First-principles data

Si₂GeSn in Pmm2, orthorhombic, vanadium-for-Si substitution (next to 2 Si and 2 Sn), under -2.4% of biaxial strain in the (001) plane ({001} on the underlying tetragonal axes), 1 in 16
functional: mBJ
total spin magnetic moment of the cell: 1 Bohr magnetons
largest on-site spin moment: 0.987 Bohr magnetons

Hf3S5Te, sheet
functional: DFT (PBE)
length of lattice vector a: 3.713 Å
b-axis lattice constant: 9.773 Å
mean NN distance: 2.580 Å
geometric thickness (center to center of the outermost atoms): 3.398 Å
mean nearest-neighbour (NN) distance of tellurium for a coordination number of 3: 2.906 Å

thenardite (Na2SO4) in Fddd, (001) surface, 12.5 Å film
functional: DFT (PBE)
ionization potential: 7.0 eV

(11-20) Pt₂CdSn surface in P-6m2, hexagonal, 6.2 Å film
functional: DFT-LDA
work function φ: 4.8 eV

(11-20) In₃AlP₄ surface in P3m1, trigonal, 4.1 Å film
functional: HSE06@PBE
calculated E_g: 2.8 eV
experiment: In3AlP4 (alloy, P63mc): band gap = 2.05 eV (nanostructure, 300 K, cathodoluminescence)

(11-20) GaAlN₂ surface in R-3m, rhombohedral, 4.4 Å film
functional: DFT (PBE)
remark: doubtful: it includes the strain energy of another functional's geometry
surface energy γ: 2.5 J m⁻²

SrEuSi₂Ge₂ in Imm2, orthorhombic
functional: DFT (PBEsol)
remark: doubtful
density of electronic states g(E) within roughly 0.4 eV on either side of the Fermi level: 1.113 states/eV per atom

(010) LiTi₂O₄ surface in Imm2, orthorhombic, 8.0 Å film
functional: DFT (PBEsol)
surface energy γ: 0.8 J m⁻²

Cd5SeTe4 in R3m
functional: DFT (PBEsol)
conduction-band effective mass: 0.05 mₑ

(110) InAlN₂ surface in I-42d, tetragonal, 10.1 Å film
functional: SevenNet-0+D3(BJ) (machine-learned potential)
surface energy γ: 2.0 J m⁻²

(010) Al₆As₃SbP₂ surface in Cm, monoclinic, 6.0 Å film
functional: PET-OMAD-S (machine-learned potential)
surface energy γ: 0.9 J m⁻²

monoclinic ZrO2 in P21/c
functional: HSE06 hybrid DFT
calculated largest gap near E_F: 5.201 eV
calculated highest occupied to lowest unoccupied eigenvalue gap: 5.201 eV
experiment: band gap = 5.5 eV

InGaAl₂O₆ in R3, rhombohedral, Zn-for-Al substitution (site 2 of 2), 1 in 8
functional: DFT (PBEsol)
ΔE_sub: 6.0 eV

(0001) carbon dioxide surface in P3₁21, trigonal, 7.7 Å film
functional: DFT (PBEsol)
conduction band minimum below the vacuum level: 3.8 eV

SnPb₃S₄ in Pm-3m, cubic
functional: revPBE
remark: doubtful: it includes the strain energy of another functional's geometry
mixing energy relative to PbS and SnS in the Fm-3m structure: 4.934 meV/atom

La₃LuO₆ in Cm, monoclinic
functional: SevenNet-l3i5 (machine-learned potential)
volume: 16 Å3/atom

TaNbC2 in C2/m, (100) surface, 6.3 Å film
functional: DFT (PBE)
surface energy γ: 3.2 J m⁻²

B1 strontium oxide, K-for-Sr substitution, 1 in 16
functional: AM05
total spin magnetic moment of the cell: 0.927 Bohr magnetons
largest on-site spin moment: 0.105 Bohr magnetons

Ti₂SiGe₃ in C2, monoclinic
functional: DFT (PBEsol)
density of electronic states g(E) within roughly 0.2 eV on either side of the Fermi level: 0.361 states/eV per atom

HfTi₃O₈ in P-4m2, tetragonal, neutral O vacancy (site 3 of 4), 48-atom cell
functional: r2SCAN meta-GGA
remark: doubtful: the moment doesn't fit the electron count, so bands are partly filled on this k-mesh
total spin magnetic moment of the cell: 1.325 Bohr magnetons
largest on-site spin moment: 0.141 Bohr magnetons

BaCaAl₂Ga₆ in C222, orthorhombic
functional: DFT (PBE)
mean nearest-neighbour (NN) distance of gallium for a coordination number of 4: 2.660 Å

Ga₈Se₅S₃ in Cm, monoclinic
functional: HSE06@PBE
calculated E_g: 1.8 eV

TaWMoN₃ in R3, rhombohedral, neutral antisite Mo on the Ta sublattice, 24-atom cell
functional: r2SCAN meta-GGA
mean outward displacement of first-shell atoms from the defect site: 0.032 Å
maximum displacement of a host atom from its unrelaxed position: 0.046 Å

rutile germanium dioxide
functional: MACE-MPA-0 (machine-learned potential)
volume: 10 Å3/atom
experiment: volume = 9.26 Å³/atom (diffraction)

Ba₂ZrSnO₆ in Fm-3m, cubic, Ti-for-Sn substitution, 1 in 4
functional: DFT (PBE)
ΔE_sub: -4.2 eV

tantalum ditelluride, two-dimensional (2D) nanosheet
functional: DFT-LDA
calculated E_g: 0.0 eV

(010) InGa₃As₄ surface in Cm, monoclinic, 10.4 Å film
functional: DFT (PBEsol)
calculated E_g: 1.0 eV
experiment: In0.25Ga0.75As (alloy, F-43m): band gap = 1.18 eV (film, strained on GaAs, optical measurement)

MnPt2Ni9 in P2/m, neutral Pt vacancy, 24-atom cell, from the pure elements
functional: DFT (PBEsol)
defect formation energy: 2.1 eV

manganese sulfide in I-4m2, tetragonal, Ga-for-Mn substitution, 1 in 16
functional: DFT (PBE)
ΔE_sub: 0.7 eV

La₂H₅ in I4₁/amd, tetragonal, neutral H vacancy (12-fold site), 28-atom cell
functional: DFT (PBEsol)
mean outward displacement of first-shell atoms from the defect site: -0.202 Å
maximum displacement of a host atom from its unrelaxed position: 2.324 Å

titanium monosulfide, slab model of the (10-10) surface, about 8 Å thick, with Te for the outermost S
functional: revPBE
total magnetic moment per atom: 0.3 μB/atom

(001) europium sulfide surface in Fm-3m, cubic, 11.4 Å film
functional: DFT (PBEsol)
surface energy γ: 0.6 J m⁻²